DFT results

Compound & Symmetry & System & Functional & Remark & Result & lab value \\
\hline
rock-salt titanium(IV) carbide & - & - & WC & - & average DOS within approximately ±0.2 eV of the Fermi level 0.149 states/eV per atom & - \\
tetragonal CuBS$_2$ & I-42d, no. 122 & - & hybrid DFT (HSE06) & - & mean atomic volume 14.1 Å^3/atom & - \\
trigonal WSn$_3$Se$_8$ & P3m1, no. 156 & - & MS1 & doubtful: the average over energy may be far from the value at the Fermi level itself, and can even change the other way & average DOS within approximately ±0.4 eV of the Fermi level 0.198 states/eV per atom & - \\
WIn2OF5 & I4mm & at 6 GPa & DFT (r2SCAN) & - & average DOS within approximately ±0.2 eV of the Fermi level 0.595 states/eV per atom & - \\
Ba2SnPbO6 & P4/mmm & - & SOGGA & doubtful: it includes the strain energy of another functional's geometry & formation energy per atom -2.03 eV/atom & - \\
trigonal HfGeSi$_2$O$_8$ & P3, no. 143 & - & TPSS & doubtful & reciprocal of the direction-averaged inverse hole effective mass 2.393 m0 & - \\
monoclinic C$_{18}$H$_8$N$_4$O$_2$ & C2/m, no. 12 & +1% uniaxial strain along [100] & r²SCAN+D3(BJ) & - & unit cell dimension a 10.44 Å; lattice parameter b 15.95 Å; lattice constant c 3.696 Å; mass per unit volume 1.690 g/cm3; mean NN distance 1.201 Å; minimum first-shell distance around N 1.310 Å & C18H8N4O2 (C2/m): a = 10.591, b = 16.035, c = 3.802 Å (296 K, X-ray diffraction, on the paper's own axes) \\
monoclinic Nb$_2$V$_2$Si$_3$ & C2/m, no. 12 & - & DFT-LDA & - & average DOS within approximately ±0.2 eV of the Fermi level 0.667 states/eV per atom & - \\
InAlTe2 & I4/mcm & started as I4/mcm & DFT (PBEsol) & - & power reflection coefficient at 589 nm 48.17 %; real part of the complex refractive index at 589 nm 5.170; extinction coefficient at 589 nm 1.355; real part of the complex refractive index at 193 nm 1.030; extinction coefficient at 193 nm 2.371 & - \\
hexagonal ZrNi$_3$Ge$_2$ & P6$_3$/mmc, no. 194 & - & PET-OMat-S (machine-learned potential) & - & elastic stiffness constant C$_{44}$ 63.43 GPa; ν$_H$ 0.336; longitudinal sound speed in the polycrystalline material 5.338 km s⁻¹; polycrystalline shear wave velocity 2.655 km s⁻¹; Debye temperature (elastic) 368.6 K & - \\
monoclinic SnPtSSe$_3$ & Cm, no. 8 & - & rev-vdW-DF2 & - & effective mass of electrons 0.41 m0 & - \\
Ni7Cu3 & C2/m & - & DFT (PBEsol) & - & magnetic moment per atom 0.31 μB per atom & Cu0.3Ni0.7 (alloy): saturation moment per atom 0.17 μB (150 K, 23.4 nm thick film, at 4.5 kOe, polarized neutron reflectometry) \\
monoclinic Sr$_2$ZrPbO$_6$ & P2$_1$/c, no. 14 & - & r²SCAN+rVV10 & - & theoretical E$_g$ 2.72 eV & - \\
Li2SrGeSe4 & I-42m & - & hybrid DFT (HSE06) & - & optical absorption threshold at 10 per micron 3.847 eV; power reflection coefficient at 589 nm 17.19 %; real part of the complex refractive index at 589 nm 2.417; extinction coefficient at 589 nm 0.000; real part of the complex refractive index at 193 nm 2.632; extinction coefficient at 193 nm 1.842 & - \\
rhombohedral Bi$_2$SbGaS$_6$ & R3m, no. 160 & at 3 GPa & r²SCAN+D4 & - & theoretical lowest direct bandgap 0.716 eV & - \\
Ba4Hf3O10 & I4/mmm & -2% uniaxial strain along [001] & LAK & - & theoretical lowest direct bandgap 4.463 eV & - \\
tetragonal BaMgIn$_3$ & I-4m2, no. 119 & +0.75% uniaxial strain along [100] & SevenNet-0 (machine-learned potential) & - & E$_{strain}$ 0.177 meV atom⁻¹; uniaxial stress (tension positive) 0.261 GPa & - \\
triclinic C$_{20}$H$_{17}$N$_3$O$_3$ & P1, no. 1 & at 4 GPa & MACE-MPA-0+D3(BJ) (machine-learned potential) & - & mean atomic volume 8.5 Å^3/atom & C20H17N3O3 (P1) at ambient pressure: volume 10.45 Å³/atom (293 K, diffraction) \\
tetragonal PuNi$_2$Si$_2$ & I4/mmm, no. 139 & - & DFT (PBEsol) & - & magnetic moment per atom 0.00 μB per atom & - \\
rhombohedral CuIn$_2$Bi & R3m, no. 160 & at 6 GPa & AM05 & - & average DOS within approximately ±0.2 eV of the Fermi level 0.416 states/eV per atom; mean carrier speed at the Fermi energy 9.462 10⁵ m/s & - \\
trigonal Mg$_2$TaO$_3$ & P-3m1, no. 164 & - & DFT (PBEsol) & - & average DOS within approximately ±0.2 eV of the Fermi level 0.147 states/eV per atom; Hill shear modulus 120.6 GPa; Hill Young's modulus E$_H$ 303.0 GPa; elastic stiffness constant C$_{11}$ 369.2 GPa; elastic stiffness constant C$_{12}$ 175.3 GPa; elastic stiffness constant C$_{13}$ 90.75 GPa & - \\
spinel CdAl2O4 & Fd-3m & at 4 GPa & DFT (PBEsol) & - & mean atomic volume 10.3 Å^3/atom & - \\
cubic CuIn$_3$ & Pm-3m, no. 221 & - & PET-MAD-S 1.6 (machine-learned potential) & - & mean atomic volume 21.4 Å^3/atom & - \\
Rb2TeO2F4 & I4/m & -0.75% uniaxial strain along [100] & DFT (r2SCAN) & - & mean atomic volume 18.9 Å^3/atom & - \\
Au8In & I4/mmm & - & PET-OMat-S (machine-learned potential) & - & Hill shear modulus 11.58 GPa; Hill Young's modulus E$_H$ 33.68 GPa; elastic stiffness constant C$_{11}$ 146.3 GPa; elastic stiffness constant C$_{12}$ 107.7 GPa; elastic stiffness constant C$_{13}$ 118.6 GPa; elastic stiffness constant C$_{33}$ 131.2 GPa & - \\
MgPb2SeTe2 & Immm & - & SevenNet-0 (machine-learned potential) & - & Hill shear modulus 22.39 GPa; Hill Young's modulus E$_H$ 56.77 GPa; ν$_H$ 0.268; longitudinal sound speed in the polycrystalline material 3.190 km s⁻¹; polycrystalline shear wave velocity 1.797 km s⁻¹; Debye temperature (elastic) 189.8 K & - \\
hexagonal V$_3$Al & P6$_3$/mmc, no. 194 & - & r²SCAN+rVV10 & - & theoretical E$_g$ 0.00 eV & V3Al (phase not stated): band gap 0 eV (a metal, no gap) \\
cubic caesium silver bismuth bromide & Fm-3m, no. 225 & at 4.5 GPa & r²SCAN+D3(BJ) & - & reciprocal of the direction-averaged inverse hole effective mass 0.299 m0 & - \\
monoclinic cerium(III) vanadate & C2/c, no. 15 & on the lattice of CeNbO4 & DFT (PBEsol) & - & mean NN distance 1.853 Å; average V-site bond length (4 nearest neighbors) 1.745 Å & - \\
tetragonal CrPt$_4$Au$_3$ & I4/mmm, no. 139 & - & DFT-LDA & - & magnetic moment per atom 0.35 μB per atom & - \\
rhombohedral Ca$_2$AuP & R3m, no. 160 & - & PET-OMat-S (machine-learned potential) & - & elastic stiffness constant C$_{44}$ 13.01 GPa; ν$_H$ 0.331; longitudinal sound speed in the polycrystalline material 3.481 km s⁻¹; polycrystalline shear wave velocity 1.750 km s⁻¹; Debye temperature (elastic) 193.7 K & - \\
Cd5Se4Te & I4/mmm & - & TPSS & - & power reflection coefficient at 589 nm 36.31 %; real part of the complex refractive index at 589 nm 3.925; extinction coefficient at 589 nm 0.629; extinction coefficient at 193 nm 1.675 & - \\